Relaxed structures from a DFT study of interstitial Ni in As2Te3 (C2/m)

They can include metastable forms and reference structures, such as a clean host or a free molecule. Learned potentials proposed many of the starting structures, and made any amorphous part.

A periodic cell (As20NiTe30, charge +2), relaxed in r2SCAN+rVV10:
51
Lattice="-0.8559 0 9.9521 7.3066 -10.0542 0.0239 7.3066 10.0542 0.0239" pbc="T T T"
Te 5.446 -6.126 0.345
Te 12.653 -0.05 0.31
Te 5.437 2.105 0.342
Te 5.35 6.098 0.284
Te 5.491 -2.009 0.474
As 10.1 -3.982 1.206
As 10.094 -0.014 1.21
As 2.866 1.965 1.293
As 10.184 4.06 1.323
As 3.057 -2.014 1.575
Te 7.468 0.03 2.847
Te 7.593 -8.039 2.9
Te 7.474 -4.055 2.862
Te 7.586 4.02 2.885
Te 7.457 8.042 3.129
Te 10.93 -2.004 3.202
Te 3.792 -4.054 3.448
Te 3.877 4.03 3.445
Te 3.797 0.034 3.457
Te 11.154 2 3.469
As 8.619 -5.945 4.335
As 8.508 -2.01 4.282
As 8.596 1.93 4.325
As 1.339 0.072 4.396
As 8.643 5.961 4.411
Ni 5.485 8.026 4.822
As 12.156 0.202 5.386
As 4.824 5.818 5.353
As 5.273 -5.992 5.723
As 5.259 1.979 5.716
As 5.254 -2.009 5.799
Te 9.834 -4.021 6.608
Te 9.855 0.004 6.609
Te 2.797 -2.012 6.747
Te 2.798 1.967 6.654
Te 10.118 4.07 6.669
Te 6.206 -8.177 7.022
Te 6.204 4.165 7.008
Te 6.277 8.071 7.188
Te 6.243 -4.021 7.313
Te 6.236 0.006 7.308
As 11.102 -1.997 8.404
As 10.924 2.023 8.521
As 3.612 4.01 8.51
As 3.653 -4.034 8.614
As 3.655 0.007 8.612
Te 8.355 -6.13 9.548
Te 8.333 -2.007 9.518
Te 8.354 2.111 9.541
Te 1.09 -0.05 9.7
Te 8.404 6.076 9.734

A periodic cell (As20NiTe30, charge +2, atomic moments summing to 1.4 μB), relaxed in r2SCAN+rVV10 with forces of up to 0.10 eV/Å left:
51
Lattice="-0.8559 0 9.9521 7.3066 -10.0542 0.0239 7.3066 10.0542 0.0239" pbc="T T T"
Te 12.689 -0.04 0.344
Te 5.386 6.073 0.319
Te 5.419 -6.062 0.368
Te 5.472 -2.008 0.428
Te 5.42 2.049 0.365
As 10.14 -4.057 1.288
As 10.133 0.042 1.284
As 2.87 1.958 1.347
As 10.178 4.073 1.377
As 3.007 -2.011 1.501
Te 7.517 -8.051 2.806
Te 7.448 -4.009 2.761
Te 7.446 -0.01 2.761
Te 7.518 4.034 2.806
Te 7.423 8.043 3.016
Te 10.878 -2.003 3.266
Te 3.707 -4.042 3.42
Te 3.706 0.023 3.427
Te 10.999 2.005 3.412
Te 3.7 4.027 3.384
As 8.501 -5.982 4.242
As 8.499 1.961 4.244
As 8.389 -2.011 4.271
As 1.248 0.064 4.317
As 8.556 5.969 4.344
Ni 5.517 8.036 4.781
As 4.976 5.842 5.437
As 12.297 0.179 5.485
As 5.377 -6.006 5.797
As 5.361 -2.007 5.825
As 5.375 1.991 5.801
Te 9.948 -4.033 6.632
Te 2.865 -2.011 6.65
Te 9.949 0.018 6.64
Te 2.879 2.008 6.621
Te 10.187 4.027 6.644
Te 6.27 -8.113 7.168
Te 6.266 4.105 7.165
Te 6.226 8.054 7.155
Te 6.316 -4.012 7.353
Te 6.316 -0.005 7.355
As 10.982 -2.009 8.451
As 3.633 4.016 8.526
As 3.646 -4.033 8.592
As 3.642 0.015 8.593
As 10.939 2.021 8.553
Te 8.375 -6.108 9.576
Te 8.339 -2.009 9.593
Te 8.373 2.091 9.573
Te 1.099 -0.047 9.651
Te 8.409 6.085 9.671

A periodic cell (As20NiTe30, charge +4), relaxed in r2SCAN+rVV10:
51
Lattice="-0.8559 0 9.9521 7.3066 -10.0542 0.0239 7.3066 10.0542 0.0239" pbc="T T T"
Te 5.461 -6.005 0.448
Te 5.427 -2.004 0.418
Te 12.692 0.013 0.43
Te 5.369 1.962 0.407
Te 5.544 6.037 0.427
As 10.302 -3.989 1.116
As 10.08 0.162 1.366
As 2.752 1.849 1.361
As 2.933 -2.081 1.505
As 10.259 4.087 1.532
Te 7.166 -4.055 2.521
Te 7.328 -8.122 2.597
Te 7.328 0.034 2.59
Te 7.396 4.031 2.742
Te 7.401 8.01 2.769
Ni 9.683 -3.984 3.329
Te 3.542 0.102 3.422
Te 10.838 1.885 3.439
Te 3.637 -4.027 3.477
Te 3.462 3.784 3.552
Te 10.758 -1.725 3.749
As 8.116 -6.062 4.124
As 8.078 -2.019 4.152
As 1.012 0.008 4.185
As 8.297 1.976 4.192
As 8.397 6.018 4.26
As 5.779 6.02 5.579
Te 10.367 -3.984 5.734
As 5.419 -6.04 5.838
As 5.392 -2.016 5.811
As 5.373 1.975 5.817
As 12.745 0.053 5.876
Te 2.891 -2.04 6.615
Te 2.881 2.028 6.722
Te 10.222 4.019 6.652
Te 10.238 0.054 6.759
Te 6.401 -4.015 7.281
Te 6.379 4.034 7.268
Te 6.39 8.007 7.269
Te 6.373 -8.01 7.417
Te 6.335 -0.02 7.354
As 3.578 -0.058 8.504
As 3.741 -4.013 8.627
As 11.002 -1.864 8.64
As 10.93 2.074 8.557
As 3.702 3.88 8.654
Te 8.418 -6.004 9.604
Te 8.413 -2.016 9.553
Te 1.064 -0.149 9.579
Te 8.387 2.13 9.607
Te 8.471 6.016 9.723

A periodic cell (As20NiTe30), relaxed in r2SCAN+rVV10 with forces of up to 0.25 eV/Å left:
51
Lattice="-0.8559 0 9.9521 7.3066 -10.0542 0.0239 7.3066 10.0542 0.0239" pbc="T T T"
Te 5.414 6.055 0.338
Te 5.4 -6.031 0.362
Te 5.434 -2.016 0.405
Te 12.714 0.002 0.376
Te 5.402 2.025 0.352
As 10.187 -4.033 1.327
As 10.177 0.053 1.326
As 2.863 1.96 1.334
As 10.176 4.048 1.395
As 2.985 -2.022 1.487
Te 7.522 -8.042 2.811
Te 7.469 -4.027 2.76
Te 7.455 0.007 2.758
Te 7.509 4.049 2.809
Te 7.439 8.043 2.998
Te 10.896 -1.986 3.294
Te 3.721 -4.031 3.404
Te 3.725 0.01 3.395
Te 11.001 2.012 3.44
Te 3.726 4.025 3.42
As 8.527 -5.995 4.246
As 8.509 1.986 4.24
As 8.407 -2.006 4.255
As 1.282 0.053 4.304
As 8.584 5.992 4.337
Ni 5.552 7.96 4.734
As 4.958 5.825 5.404
As 12.381 0.067 5.573
As 5.355 -6.01 5.795
As 5.281 -2.004 5.8
As 5.334 1.996 5.78
Te 2.776 -1.997 6.628
Te 2.848 2.001 6.605
Te 10.165 4.036 6.618
Te 9.972 -4.014 6.665
Te 9.999 -0.002 6.657
Te 6.255 4.101 7.136
Te 6.242 8.094 7.148
Te 6.277 -8.077 7.187
Te 6.273 -3.984 7.332
Te 6.278 -0.022 7.322
As 10.973 -2.01 8.484
As 3.634 4.031 8.54
As 3.583 -4.044 8.569
As 3.606 0.018 8.568
As 10.954 2.006 8.566
Te 8.385 -6.081 9.585
Te 8.366 -2.009 9.615
Te 1.085 -0.023 9.644
Te 8.387 2.078 9.575
Te 8.376 6.056 9.678

A periodic cell (As20NiTe30, atomic moments summing to 1.4 μB), relaxed in r2SCAN+rVV10 with forces of up to 0.13 eV/Å left:
51
Lattice="-0.8559 0 9.9521 7.3066 -10.0542 0.0239 7.3066 10.0542 0.0239" pbc="T T T"
Te 5.387 -6.026 0.379
Te 5.391 -2.025 0.371
Te 12.686 0.011 0.423
Te 5.39 2 0.387
Te 5.403 6.039 0.534
As 10.138 -4.017 1.319
As 2.896 -2.033 1.397
As 10.155 0.016 1.414
As 2.856 2.001 1.374
As 10.189 4.043 1.421
Te 7.4 -7.993 2.709
Te 7.42 -4.03 2.704
Te 7.385 -0.047 2.692
Te 7.412 4.159 2.828
Te 7.426 7.907 2.816
Ni 5.553 6.054 3.294
Te 3.74 -4.028 3.35
Te 10.941 -2.02 3.402
Te 3.536 0.029 3.427
Te 3.668 4.026 3.379
Te 10.824 1.972 3.458
As 8.426 -5.994 4.188
As 8.392 -2.047 4.181
As 1.025 0.051 4.183
As 8.313 1.953 4.198
As 8.621 6.033 4.327
As 5.363 6.038 5.743
As 5.337 -6.03 5.786
As 5.326 -2.025 5.783
As 12.668 0.059 5.793
As 5.359 1.946 5.758
Te 10.182 -4.02 6.544
Te 2.827 -1.998 6.563
Te 10.165 -0.028 6.629
Te 2.861 2.032 6.604
Te 10.142 3.999 6.584
Te 6.375 3.975 7.164
Te 6.38 8.095 7.181
Te 6.335 -8.011 7.282
Te 6.307 -4.024 7.26
Te 6.333 -0.038 7.269
As 3.53 -4.028 8.49
As 10.926 -1.94 8.546
As 3.614 3.961 8.506
As 3.627 0.003 8.607
As 10.923 2.004 8.635
Te 8.399 -6.025 9.549
Te 8.401 -2.018 9.558
Te 1.081 -0.015 9.601
Te 8.38 2.02 9.627
Te 8.344 6.029 9.618

A periodic cell (As20NiTe30, charge +1, atomic moments summing to 0.7 μB), relaxed in r2SCAN+rVV10 with forces of up to 0.11 eV/Å left:
51
Lattice="-0.8559 0 9.9521 7.3066 -10.0542 0.0239 7.3066 10.0542 0.0239" pbc="T T T"
Te 12.685 -0.043 0.347
Te 5.385 6.081 0.328
Te 5.423 -6.068 0.365
Te 5.479 -2.008 0.424
Te 5.423 2.053 0.361
As 10.152 -4.037 1.296
As 10.143 0.02 1.294
As 2.875 1.972 1.332
As 10.182 4.062 1.363
As 3.04 -2.011 1.524
Te 7.527 -8.051 2.81
Te 7.444 -4.015 2.765
Te 7.44 -0.006 2.765
Te 7.525 4.035 2.816
Te 7.437 8.043 3.028
Te 10.864 -2.01 3.285
Te 3.728 -4.047 3.432
Te 3.73 0.031 3.438
Te 11.017 2.004 3.432
Te 3.717 4.032 3.409
As 8.513 -5.98 4.247
As 8.51 1.958 4.248
As 8.385 -2.01 4.268
As 1.271 0.067 4.321
As 8.579 5.97 4.351
Ni 5.522 8.042 4.775
As 4.961 5.844 5.425
As 12.278 0.185 5.463
As 5.368 -6.019 5.784
As 5.297 -2.007 5.811
As 5.364 1.998 5.786
Te 9.939 -4.034 6.637
Te 9.944 0.014 6.642
Te 2.867 2.015 6.62
Te 10.178 4.026 6.638
Te 2.815 -2.008 6.679
Te 6.268 -8.128 7.147
Te 6.265 4.113 7.139
Te 6.214 8.051 7.158
Te 6.295 -4.008 7.326
Te 6.297 -0.011 7.326
As 10.995 -2.01 8.441
As 3.63 4.026 8.524
As 3.638 -4.041 8.589
As 3.641 0.023 8.59
As 10.935 2.011 8.55
Te 8.374 -6.106 9.569
Te 8.344 -2.012 9.594
Te 8.373 2.084 9.566
Te 1.113 -0.049 9.663
Te 8.421 6.085 9.689

A periodic cell (As20NiTe30, charge +3, atomic moments summing to 0.7 μB), relaxed in r2SCAN+rVV10 with forces of up to 0.10 eV/Å left:
51
Lattice="-0.8559 0 9.9521 7.3066 -10.0542 0.0239 7.3066 10.0542 0.0239" pbc="T T T"
Te 12.663 -0.055 0.319
Te 5.358 6.093 0.282
Te 5.438 -6.106 0.364
Te 5.43 2.087 0.354
Te 5.493 -2.007 0.474
As 10.103 -4.023 1.228
As 10.096 0.023 1.228
As 2.862 1.944 1.309
As 10.172 4.079 1.34
As 3.032 -2.006 1.535
Te 7.48 -4.048 2.83
Te 7.475 0.031 2.814
Te 7.562 -8.048 2.864
Te 7.559 4.039 2.859
Te 7.437 8.043 3.116
Te 10.934 -1.995 3.182
Te 3.756 -4.047 3.432
Te 3.757 0.034 3.44
Te 3.82 4.018 3.437
Te 11.107 2.023 3.457
As 8.576 -5.97 4.31
As 8.5 -2.006 4.257
As 8.565 1.952 4.301
As 1.296 0.071 4.384
As 8.605 5.963 4.402
Ni 5.472 8.027 4.81
As 4.841 5.805 5.33
As 12.171 0.208 5.369
As 5.306 -5.979 5.758
As 5.337 -2.006 5.836
As 5.294 1.953 5.757
Te 9.87 -4.03 6.618
Te 9.883 0.011 6.62
Te 2.861 -2.014 6.705
Te 2.825 1.965 6.673
Te 10.146 4.065 6.694
Te 6.212 -8.173 7.034
Te 6.204 4.148 7.023
Te 6.241 8.058 7.167
Te 6.28 -4.024 7.354
Te 6.276 0.006 7.363
As 11.049 -2.004 8.41
As 10.945 2.031 8.541
As 3.631 4.003 8.522
As 3.672 -4.026 8.623
As 3.672 0.002 8.617
Te 8.363 2.124 9.549
Te 8.366 -6.138 9.563
Te 8.334 -2.006 9.554
Te 1.085 -0.06 9.668
Te 8.403 6.092 9.708

A periodic cell (As20NiTe30, charge +3, atomic moments summing to 2.2 μB), relaxed in r2SCAN+rVV10:
51
Lattice="-0.8559 0 9.9521 7.3066 -10.0542 0.0239 7.3066 10.0542 0.0239" pbc="T T T"
Te 5.408 -6.031 0.341
Te 12.709 -0.007 0.345
Te 5.404 2.017 0.341
Te 5.395 6.03 0.319
Te 5.425 -2 0.412
As 10.142 -4.078 1.278
As 10.147 0.035 1.275
As 2.854 1.911 1.323
As 10.161 4.138 1.337
As 2.97 -2.003 1.475
Te 7.52 -4.046 2.806
Te 7.524 0.032 2.812
Te 7.554 -8.026 2.855
Te 7.565 4.004 2.865
Te 7.406 8.04 3.084
Te 10.939 -2.02 3.209
Te 3.724 -4.025 3.39
Te 3.718 0.01 3.384
Te 11.141 1.995 3.443
Te 3.814 4.051 3.419
As 8.593 -5.985 4.304
As 8.502 -2.012 4.278
As 8.602 1.961 4.309
As 1.28 0.054 4.358
As 8.594 5.981 4.388
Ni 5.479 8.068 4.86
As 12.167 0.258 5.415
As 4.892 5.824 5.439
As 5.308 -5.983 5.741
As 5.315 1.966 5.742
As 5.32 -2.008 5.806
Te 2.818 -2.008 6.627
Te 2.84 1.994 6.607
Te 10.146 4.04 6.645
Te 9.908 -4.005 6.677
Te 9.906 -0.017 6.677
Te 6.229 -8.138 7.048
Te 6.234 4.108 7.065
Te 6.253 8.014 7.207
Te 6.25 -4.012 7.343
Te 6.255 -0.006 7.342
As 11.055 -2.012 8.488
As 3.627 3.99 8.546
As 3.617 -4.016 8.567
As 3.617 0.003 8.567
As 10.941 2.043 8.575
Te 8.367 -6.125 9.572
Te 8.384 -2.011 9.606
Te 1.058 -0.029 9.636
Te 8.377 2.098 9.577
Te 8.361 6.063 9.658

A periodic cell (As20NiTe30, charge +3, atomic moments summing to 0.9 μB), relaxed in r2SCAN+rVV10 with forces of up to 0.11 eV/Å left:
51
Lattice="-0.8559 0 9.9521 7.3066 -10.0542 0.0239 7.3066 10.0542 0.0239" pbc="T T T"
Te 5.354 2.009 0.296
Te 5.469 5.942 0.294
Te 5.388 -1.916 0.401
Te 12.698 -0.009 0.395
Te 5.474 -5.945 0.456
As 10.103 0.066 1.192
As 10.258 -4.115 1.427
As 2.81 -1.933 1.372
As 2.842 2.019 1.369
As 10.264 4.251 1.527
Te 7.446 -8.021 2.742
Te 7.452 8.028 2.705
Te 7.603 -4 2.821
Te 7.583 0.001 2.933
Te 7.509 4.004 2.894
Te 3.597 -0.016 3.331
Te 3.697 3.963 3.333
Te 3.635 -3.966 3.384
Te 11.184 -1.97 3.429
Te 11.187 2.049 3.573
As 1.112 0.013 4.174
As 8.534 -6.055 4.266
As 8.642 2.008 4.345
As 8.447 6.087 4.299
As 8.667 -2.059 4.378
As 4.915 6.418 5.345
As 5.147 1.899 5.612
As 5.182 -6.045 5.67
As 5.417 -2.039 5.739
As 12.394 0.231 5.663
Te 2.896 -2.045 6.528
Te 9.918 -3.963 6.601
Te 2.686 1.977 6.572
Te 9.945 -0.008 6.676
Te 10.023 4.053 6.719
Ni 8.358 1.992 6.763
Te 6.368 3.788 6.989
Te 6.148 8.098 6.966
Te 6.259 -7.962 7.156
Te 6.299 -4.046 7.232
Te 6.284 0.068 7.207
As 3.516 0.048 8.526
As 3.659 3.947 8.453
As 3.664 -3.867 8.618
As 10.982 -2.058 8.637
As 11.084 2.164 8.77
Te 1.012 -0.015 9.537
Te 8.403 2.122 9.476
Te 8.453 -6.002 9.56
Te 8.402 6.039 9.65
Te 8.421 -2.012 9.671

A periodic cell (As20NiTe30, charge +3, atomic moments summing to 0.7 μB), relaxed in r2SCAN+rVV10:
51
Lattice="-0.8559 0 9.9521 7.3066 -10.0542 0.0239 7.3066 10.0542 0.0239" pbc="T T T"
Te 5.435 -6.019 0.271
Te 5.506 1.865 0.333
Te 5.218 -2.031 0.368
Te 5.388 6.026 0.448
Te 12.689 0.047 0.461
As 2.55 -2.045 1.442
As 10.086 0.04 1.446
As 2.858 1.935 1.454
As 10.226 4.035 1.486
As 10.103 -4.044 1.554
Ni 7.32 -1.847 1.606
Te 7.188 0.486 2.302
Te 7.369 -4.154 2.559
Te 7.681 -8.018 2.903
Te 7.442 8.013 2.865
Te 7.717 3.978 2.993
Te 3.734 -3.964 3.281
Te 3.655 -0.032 3.286
Te 11.268 2.044 3.345
Te 3.882 3.983 3.274
Te 10.618 -2.068 3.633
As 7.999 -2.017 3.904
As 1.262 -0.08 4.361
As 8.628 6.097 4.378
As 8.941 -6.361 4.6
As 9.003 2.295 4.627
As 5.204 -6.081 5.566
As 5.128 -2.021 5.619
As 5.193 2.05 5.642
As 12.705 -0.046 5.76
As 5.432 6.047 5.756
Te 2.629 -1.997 6.516
Te 2.615 2.032 6.462
Te 9.955 4.005 6.492
Te 10.217 -4.034 6.649
Te 10.198 -0.09 6.606
Te 6.326 -7.986 7.112
Te 6.161 -4.042 7.065
Te 6.17 0.003 7.082
Te 6.316 3.959 7.178
Te 6.419 8.037 7.272
As 10.902 1.847 8.529
As 3.539 -0.077 8.63
As 3.498 4.272 8.591
As 3.595 -4.047 8.668
As 11.038 -1.98 8.766
Te 8.315 -5.906 9.612
Te 0.969 0.036 9.629
Te 8.425 1.919 9.591
Te 8.378 -2.002 9.713
Te 8.323 5.923 9.658

A periodic cell (As20NiTe30, charge +2), relaxed in r2SCAN+rVV10 with forces of up to 0.11 eV/Å left:
51
Lattice="-0.8559 0 9.9521 7.3066 -10.0542 0.0239 7.3066 10.0542 0.0239" pbc="T T T"
Te 12.777 -0.144 0.314
Te 5.438 2.006 0.259
Te 5.214 6.024 0.319
Te 5.319 -6.049 0.388
Te 5.315 -1.989 0.404
As 9.888 -4.052 1.444
As 2.728 -1.998 1.378
As 10.13 -0.083 1.411
As 2.922 2.015 1.413
As 10.037 3.994 1.486
Ni 7.276 6.242 1.636
Te 7.085 8.576 2.303
Te 7.324 3.913 2.589
Te 7.421 -4.065 2.802
Te 7.61 0.012 2.822
Te 7.692 -8.066 2.95
Te 11.101 1.974 3.233
Te 10.9 -2.034 3.292
Te 3.945 0.033 3.348
Te 3.747 4.089 3.276
Te 3.329 -4.095 3.516
As 8.03 6.032 3.888
As 8.613 -5.967 4.328
As 8.49 -2.073 4.316
As 8.858 1.693 4.513
As 1.651 0.299 4.568
As 5.146 1.962 5.525
As 12.435 0.035 5.627
As 5.085 5.997 5.587
As 5.379 -6.017 5.698
As 5.297 -2.041 5.674
Te 9.861 0.024 6.437
Te 2.598 2.003 6.452
Te 9.921 -4.029 6.551
Te 2.812 -2.088 6.569
Te 10.159 4.017 6.587
Te 6.135 4.01 7.038
Te 6.113 8.065 7.036
Te 6.262 -8.103 7.126
Te 6.268 0.044 7.052
Te 6.339 -4.028 7.207
As 3.562 -0.153 8.476
As 10.784 -2.118 8.559
As 10.729 2.263 8.55
As 3.598 3.98 8.639
As 3.643 -3.992 8.678
Te 8.321 -6.152 9.638
Te 8.246 -2.017 9.605
Te 1.102 -0.044 9.564
Te 8.243 2.114 9.551
Te 8.311 6.085 9.662

A periodic cell (As20NiTe30, charge +1, atomic moments summing to 0.8 μB), relaxed in r2SCAN+rVV10 with forces of up to 0.11 eV/Å left:
51
Lattice="-0.8559 0 9.9521 7.3066 -10.0542 0.0239 7.3066 10.0542 0.0239" pbc="T T T"
Te 5.396 -6.068 0.389
Te 5.398 -2.031 0.377
Te 5.401 2.039 0.439
Te 12.635 -0.036 0.461
Te 5.368 6.012 0.459
As 10.158 3.99 1.211
As 2.872 2.045 1.44
As 10.134 -4.057 1.459
As 2.872 -1.942 1.474
As 10.082 -0.08 1.48
Te 7.36 -4.083 2.694
Te 7.341 -0.057 2.651
Te 7.406 -8.081 2.75
Te 7.205 4.003 2.846
Te 7.492 8.018 2.755
Te 10.807 -2.018 3.45
Te 3.632 -0.008 3.417
Te 3.775 -3.883 3.523
Te 10.886 1.811 3.547
Te 3.531 4.021 3.488
Ni 9.653 4.058 3.542
As 8.333 -6.061 4.246
As 8.283 -2.049 4.169
As 1.128 -0.011 4.213
As 8.282 1.949 4.238
As 8.52 6.071 4.347
As 5.328 -6.072 5.761
As 5.25 -2.035 5.817
As 5.318 2 5.824
As 5.366 6.053 5.845
As 12.633 -0.043 5.894
Te 10.095 3.976 6.419
Te 10.173 -4.022 6.618
Te 2.834 2.002 6.622
Te 2.779 -1.985 6.725
Te 10.13 -0.064 6.7
Te 6.264 -8.052 7.336
Te 6.252 -4.07 7.286
Te 6.291 -0.006 7.314
Te 6.332 4.018 7.298
Te 6.322 8.03 7.4
As 3.585 -3.96 8.579
As 10.847 -2.049 8.615
As 3.587 0.031 8.592
As 10.891 1.877 8.624
As 3.624 4.043 8.606
Te 8.384 -6.049 9.649
Te 8.307 -2.08 9.608
Te 1.058 0.027 9.633
Te 8.313 1.978 9.63
Te 8.345 6.028 9.664

A periodic cell (As20NiTe30, charge +1, atomic moments summing to 0.8 μB), relaxed in r2SCAN+rVV10 with forces of up to 0.17 eV/Å left:
51
Lattice="-0.8559 0 9.9521 7.3066 -10.0542 0.0239 7.3066 10.0542 0.0239" pbc="T T T"
Te 5.514 -1.948 0.339
Te 5.334 -6.084 0.409
Te 12.684 -0.065 0.441
Te 5.397 2.07 0.392
Te 5.346 6.027 0.381
As 2.849 2.157 1.341
As 3.135 -1.552 1.363
As 10.119 -3.997 1.47
As 10.158 -0.055 1.487
As 10.106 3.872 1.458
Ni 9.204 6.75 2.062
Te 7.36 -8.02 2.663
Te 7.235 8.106 2.723
Te 7.402 -4.032 2.751
Te 7.404 -0.042 2.8
Te 7.475 3.989 2.859
Te 10.902 1.958 3.439
Te 3.545 3.992 3.415
Te 3.827 -4.127 3.503
Te 10.883 -2.063 3.473
Te 3.552 0.072 3.456
As 8.344 -6.06 4.213
As 0.99 0.049 4.152
As 8.572 6.032 4.239
As 8.396 -2.037 4.284
As 8.435 1.913 4.308
As 5.203 -6.025 5.806
As 5.206 -2.085 5.753
As 12.535 -0.017 5.822
As 5.342 2.039 5.777
As 5.274 6.035 5.775
Te 10.101 -4.055 6.626
Te 2.768 -2.02 6.649
Te 10.046 -0.015 6.636
Te 2.848 1.991 6.564
Te 10.071 3.993 6.757
Te 6.227 -8.099 7.291
Te 6.234 -4.041 7.268
Te 6.247 -0.003 7.26
Te 6.279 4.044 7.308
Te 6.24 8.025 7.284
As 3.639 0.091 8.45
As 3.501 -4.047 8.629
As 10.871 -2.016 8.605
As 10.889 2.002 8.631
As 3.591 4.083 8.564
Te 8.34 -6.003 9.596
Te 1.078 0.048 9.555
Te 8.239 5.946 9.633
Te 8.337 -2.018 9.664
Te 8.345 1.945 9.706

A periodic cell (As20NiTe30), relaxed in r2SCAN+rVV10 with forces of up to 0.11 eV/Å left:
51
Lattice="-0.8559 0 9.9521 7.3066 -10.0542 0.0239 7.3066 10.0542 0.0239" pbc="T T T"
Te 5.36 -6.034 0.422
Te 5.367 -1.996 0.397
Te 5.374 1.993 0.398
Te 12.633 -0.018 0.477
Te 5.323 5.967 0.506
As 2.839 -2.004 1.448
As 2.851 2.044 1.443
As 10.028 -4.017 1.511
As 10.123 4.018 1.495
As 10.041 -0.008 1.592
Te 7.433 -8.118 2.662
Te 7.347 -4.089 2.703
Te 7.453 8.061 2.719
Te 7.399 -0.026 2.88
Te 7.503 3.975 2.939
Te 3.618 -4.018 3.411
Te 3.643 -0.012 3.401
Te 11.083 1.995 3.406
Te 3.493 4.007 3.446
Te 10.865 -2.051 3.458
As 8.276 -6.072 4.183
As 1.133 -0.012 4.211
As 8.44 6.086 4.269
As 8.395 -1.988 4.353
As 8.836 2.337 4.701
Ni 8.146 0.252 5.276
As 5.157 -2.074 5.714
As 5.209 2.064 5.728
As 5.203 -6.089 5.793
As 12.627 -0.03 5.812
As 5.317 6.043 5.839
Te 2.722 -2.02 6.626
Te 2.754 2.028 6.621
Te 9.993 4.019 6.649
Te 10.135 -4.04 6.654
Te 10.114 -0.094 6.722
Te 6.312 0.013 7.059
Te 6.217 -4.051 7.217
Te 6.251 -8.066 7.276
Te 6.278 3.993 7.293
Te 6.314 8.047 7.323
As 3.475 0.057 8.541
As 3.548 4.033 8.635
As 3.6 -3.957 8.714
As 10.818 1.956 8.707
As 10.864 -2.102 8.759
Te 8.329 -6.063 9.646
Te 1.021 0.008 9.61
Te 8.318 -2.035 9.67
Te 8.303 1.972 9.713
Te 8.357 6.019 9.7

A periodic cell (As20NiTe30), relaxed in r2SCAN+rVV10 with forces of up to 0.12 eV/Å left:
51
Lattice="-0.8559 0 9.9521 7.3066 -10.0542 0.0239 7.3066 10.0542 0.0239" pbc="T T T"
Te 5.535 6.029 0.233
Te 5.367 -6.025 0.403
Te 5.369 -2.018 0.402
Te 12.727 0.007 0.388
Te 5.428 2.005 0.359
As 9.618 -4.027 1.168
As 2.828 -2.026 1.4
As 10.132 4.037 1.432
As 10.247 0.041 1.498
As 2.949 1.969 1.469
Ni 11.486 -4.027 2.267
Te 7.531 -8.042 2.797
Te 7.532 -0.007 2.816
Te 7.44 4.008 2.779
Te 7.441 8.061 2.768
Te 7.435 -4.02 2.995
Te 3.666 -0.028 3.338
Te 3.599 -4.021 3.401
Te 10.971 2.04 3.362
Te 3.788 3.938 3.432
Te 11.104 -1.933 3.453
As 1.197 -0.002 4.231
As 8.421 6.036 4.236
As 8.578 -6.082 4.33
As 8.592 -1.971 4.341
As 8.508 2.01 4.266
As 5.262 2.001 5.749
As 5.397 -6.001 5.849
As 5.402 -2.048 5.848
As 12.569 0.008 5.776
As 5.333 6.034 5.769
Te 10.154 -4.022 6.562
Te 2.902 -2.032 6.559
Te 10.084 0.048 6.573
Te 2.78 1.957 6.552
Te 10.202 4.04 6.585
Te 6.32 -8.075 7.286
Te 6.323 0.025 7.282
Te 6.283 3.985 7.269
Te 6.277 8.076 7.274
Te 6.376 -4.026 7.383
As 3.597 -4.023 8.595
As 10.93 -2.014 8.589
As 3.567 -0.021 8.563
As 10.87 2.031 8.593
As 3.627 4.02 8.558
Te 8.312 -6.14 9.511
Te 8.31 -1.911 9.515
Te 1.059 -0.013 9.596
Te 8.362 2.02 9.628
Te 8.37 6.029 9.566

A periodic cell (As20NiTe30, atomic moments summing to 1.3 μB), relaxed in r2SCAN+rVV10 with forces of up to 0.13 eV/Å left:
51
Lattice="-0.8559 0 9.9521 7.3066 -10.0542 0.0239 7.3066 10.0542 0.0239" pbc="T T T"
Te 5.402 -6.041 0.416
Te 5.393 -1.961 0.415
Te 5.363 2.005 0.413
Te 12.619 -0.024 0.519
Te 5.285 5.955 0.552
As 2.854 -2.025 1.426
As 10.151 4.032 1.438
As 9.939 -4.058 1.525
As 2.844 2 1.467
As 10.045 0.001 1.623
Te 7.405 8.04 2.649
Te 7.407 -8.16 2.668
Te 7.263 -4.165 2.66
Te 7.378 0.055 2.866
Te 7.491 3.937 2.88
Te 3.569 -4.052 3.41
Te 3.581 -0.021 3.416
Te 11.097 2.018 3.401
Te 10.751 -2.056 3.506
Te 3.426 4.017 3.465
As 8.2 -6.091 4.182
As 1.069 -0.062 4.192
As 8.371 6.084 4.197
As 8.256 -1.948 4.316
As 8.856 2.443 4.689
Ni 8.198 0.323 5.222
As 5.245 2.133 5.725
As 5.278 -2.078 5.755
As 12.601 -0.066 5.802
As 5.301 -6.111 5.877
As 5.323 6.039 5.855
Te 2.812 -2.035 6.605
Te 2.777 2.046 6.616
Te 10.128 -4.022 6.666
Te 10.108 -0.079 6.743
Te 10.095 4.042 6.69
Te 6.364 0.095 7.031
Te 6.276 -8.148 7.293
Te 6.312 -3.993 7.265
Te 6.3 4.018 7.315
Te 6.31 8.041 7.309
As 3.498 0.058 8.507
As 3.696 -3.952 8.716
As 10.829 1.938 8.674
As 3.531 4.026 8.657
As 10.856 -2.134 8.82
Te 8.306 -6.088 9.64
Te 1.055 -0.017 9.598
Te 8.295 -2.02 9.714
Te 8.319 1.952 9.684
Te 8.406 6.017 9.656
